Calculated properties

Task: estimate the r2SCAN result for AlInN$_{2}$ in #8 (+1.2% biaxial strain in the (100) plane).
Answer: strain energy per atom 3.806 meV atom⁻¹ and half-trace of the in-plane stress tensor (compression negative) 3.992 GPa

Q: What does PBE give for SnSiO4 in P21 (at 4.5 GPa)?
A: The electron band mass is 0.48 m0.

Q: What does PBEsol give for Na$_{6}$CTe in #166?
A: The calculated energy band gap is 0.00 eV.

Q: What does PBEsol give for chromium vanadate in #31 (on the lattice of CrNbO4)?
A: The magnetic moment per atom is 0.50 Bohr magnetons per atom.

Q: What does PBEsol give for HgMn$_{2}$Te$_{3}$ in #119 (spins alternating (100) planes)?
A: The magnetic moment per atom is 0.00 Bohr magnetons per atom.

Q: What does revPBE give for cubic barium stannate?
A: The volume is 15.1 Å3/atom.
As measured, it has a volume of 13.87 Å³/atom (diffraction).

Q: What does PET-OMAD-S (machine-learned potential) give for Ti$_{2}$TaC$_{2}$N in #164?
A: The lowest optical phonon frequency at Γ (imaginary shown as negative) is 158.7 cm⁻¹.

Q: What does LDA give for Na4Br3Cl in Pm-3m (-1% biaxial strain in the (001) plane)?
A: The electron band mass is 0.31 m0.

Task: estimate the MACE-MPA-0 (machine-learned potential) result for Sc$_{2}$YN$_{3}$ in #71 (at 6 GPa).
Answer: volume 12.3 Å3/atom

Q: What does GFN1-xTB (tight binding) give for In$_{5}$P$_{3}$As$_{2}$ in #160?
A: The G$_{H}$ is 19.40 GPa, the aggregate Young's modulus Y (VRH) is 52.64 GPa, the C$_{11}$ is 91.56 GPa, the C$_{12}$ is 48.08 GPa, the C$_{13}$ is 43.10 GPa and the C$_{33}$ is 99.39 GPa.

Task: estimate the r2SCAN result for InScN$_{2}$ in #166.
Answer: average high-frequency dielectric constant 8.079

Q: What does GLLB-SC give for Y2PF3 in Cmmm?
A: The calculated smallest valence-to-conduction band gap at the same k-point is 2.931 eV.